First-principles data

formula & space group & system & functional & V/N [Å³ per atom] & experiment \\
\hline
LaRhAuGa2 & P4/nmm & - & rVV10 & 21 & - \\
RaSr$_2$Cd$_6$As$_6$ & P$\bar{3}$1m & - & PET-MAD-S 1.6 (machine-learned potential) & 27 & - \\
NiAgCu$_6$ & Pmm2 & - & r²SCAN & 12 & - \\
RhPtCuAl$_3$ & Pmm2 & - & BEEF-vdW & 17 & - \\
Fe$_6$Cu$_3$PdNi$_2$ & P4/mmm & - & r²SCAN & 12 & - \\
Nb$_4$WSe$_{10}$ & R3m & (0001) plane strained biaxially by -1.5% & rVV10 & 22 & - \\
Zr5Te4 & I4/m & -1.6% biaxial strain in the (001) plane & SevenNet-0 (machine-learned potential) & 25 & unstrained Zr5Te4 (I4/m): volume = 24.74 Å³/atom (293 K, diffraction) \\
NbMoSe$_4$ & Cmm2 & - & rev-vdW-DF2 & 21 & - \\
C$_8$H$_7$BrO$_2$ & P$\bar{1}$ & pressure: 4 GPa & PET-OMat-S+D3(BJ) (machine-learned potential) & 9 & C8H7BrO2 (P-1) at ambient pressure: volume = 10.70 Å³/atom (173 K, diffraction) \\
In$_4$AlP$_3$As$_2$ & I$\bar{4}$m2 & - & GGA-PBEsol & 25 & - \\
Zr$_6$NiSn$_2$ & P$\bar{6}$2m & - & r²SCAN & 22 & - \\
CoPdNi$_4$ & C2/m & ε_[100] = +1.5%, uniaxial & EAM (force field) & 12 & - \\